Simulation summary

- ZrSn2S6 [R-3]: optB88-vdW hole eff. mass (directional harmonic avg.) 0.686 m0
- tin dioxide [#137]: r2SCAN+D3(BJ) atomic volume 11.3 Å3/atom; vs experiment: SnO2 (P42/mnm): volume 11.92 Å³/atom (diffraction)
- ordered Ga0.25Al0.25In0.5As0.5P0.25Sb0.25 [#6]: HSE06 hole eff. mass (directional harmonic avg.) 0.118 m0, energy of mixing ΔE_mix (reference states: GaAl3As2PSb and GaIn3As2PSb, both in space group Pm) -7.624 meV atom⁻¹
- Hg4S3Te [P-4m2]: PBEsol (remark: doubtful) c-axis lattice thermal conductivity at room temperature 0.480 W/m-K